Calculated properties

When rutile (titania) is calculated with DFT-PBEsol, the average ε∞ is 7.885, the direction-averaged n(0) is 2.808 and the linear birefringence (e-ray index minus o-ray index) is 0.253. Experimentally, TiO2 (P42/mnm) has an electronic permittivity of 7.37 (rutile, weighted mean over directions), a refractive index of 2.616 (rutile, at 589 nm, lower of two principal indices) and a size of the birefringence of 0.287 (rutile, mean value).
When tetragonal Ni6SnAs in #123 is calculated with SCAN (remark: doubtful: it includes the strain energy of another functional's geometry), the E_form is -0.16 eV atom⁻¹.
We ran MACE-MPA-0 (machine-learned potential) on TaNi2Si2 in I4/mmm and found that its volume is 12.7 Å3/atom.
We ran PET-OMat-S (machine-learned potential) on tetragonal BaPt2As in #122 (-2% [110] uniaxial strain) and found that its E_strain is 0.846 meV/atom and its applied uniaxial stress (σ > 0 for tension) is -0.497 GPa.
We ran optB88-vdW on LaCuAl3 in I4mm (remark: without LO-TO splitting) and found that its highest-frequency Γ mode without LO–TO splitting is 325 cm⁻¹.
When Al2B4As3Sb3 in P3m1 (on the lattice of Ga2B4As3Sb3) is calculated with DFT-PBEsol, the calculated E_gap is 0.36 eV.
When La3LuS4 in Cmmm is calculated with MS-B86bl, the density of states within about 0.2 eV of the Fermi energy is 0.489 states/eV per atom.
When tetragonal BeZnSn2As4 in #82 is calculated with DFT-PBEsol, the directionally averaged hole effective mass (harmonic mean) is 0.079 m₀, the GH is 37.34 GPa, the Hill-averaged Young's modulus is 93.79 GPa, the elastic constant C11 is 97.01 GPa and the elastic constant C12 is 48.15 GPa.
When tetragonal Tl2LiIrCl6 in #87 is calculated with SG4, the E_form is -0.88 eV atom⁻¹.
When tetragonal Zr7Mo in #123 is calculated with DFT-PBEsol, the bulk elastic modulus is 105 GPa.
We ran DFT-HSE06 on tetragonal BaMg2Sb2 in #139 (lattice parameters set to BaMg2Bi2 values) and found that its calculated E_gap is 0.96 eV.
We ran DFT-r2SCAN on hexagonal Ta2Ti3N5 in #187 (lattice parameters set to Ta2W3N5 values) and found that its average nearest-neighbor distance is 2.196 Å and its average nearest-neighbor distance at the 6-coordinate Ti site is 2.193 Å.
When cubic iridium triantimonide in #204 (-2.4% (111) biaxial strain, out-of-plane dimension fixed) is calculated with sX-LDA, the calculated E_gap is 0.16 eV.
We ran rev-vdW-DF2 on Pt3Al in Fm-3m (on the lattice of Cu3Al) (remark: without LO-TO splitting) and found that its highest-frequency Γ mode without LO–TO splitting is 346 cm⁻¹.
We ran r²SCAN+D4 on orthorhombic gallium(II) sulfide in #58 (+2% [100] uniaxial strain) and found that its softest optical mode frequency at q = 0 (negative if unstable) is 66.13 cm⁻¹, its average ε∞ is 6.395 and its direction-averaged n(0) is 2.529. In the lab, unstrained GaS (P63/mmc) shows a refractive index of 2.715 (at 633 nm). In the lab, unstrained GaS (hexagonal, P63/mmc) shows an electronic permittivity of 6.7 (in the basal plane).
When rhombohedral Ag2SnCl6 in #148 is calculated with vdW-DF3-opt1, the average electron effective mass is 0.50 m₀.
We ran WC on trigonal SrLaAu2P2 in #164 and found that its density of states within about 0.2 eV of the Fermi energy is 0.355 states/eV per atom.
When tetragonal MgHf2Sn in #123 is calculated with DFT-PBEsol, the volume is 20.6 Å3/atom.
We ran HLE17 on rhombohedral PdAu2Zn2 in #166 (-1.5% (0001) biaxial strain) and found that its density of states within about 0.2 eV of the Fermi energy is 0.234 states/eV per atom.
When tetragonal ordered GaP0.25As0.75 in #121 is calculated with DFT-PBEsol, the calculated minimum direct band gap is 0.759 eV. Measurements on GaP0.25As0.75 (alloy, F-43m) find a band gap of 1.72 eV (film, photoluminescence).
We ran SOGGA on rhombohedral Mo4N3 in #166 and found that its calculated E_gap is 0.00 eV.
When orthorhombic In3BP2As2 in #38 is calculated with DFT-r2SCAN, the softest optical mode frequency at q = 0 (negative if unstable) is -98.62 cm⁻¹.
When tetragonal TiNiIrSn in #119 is calculated with DFT-HSE06 (remark: doubtful), the calculated E_gap is 0.38 eV.
When epsilon-tricobalt nitride is calculated with DFT-r2SCAN (remark: doubtful), the softest optical mode frequency at q = 0 (negative if unstable) is -673.5 cm⁻¹.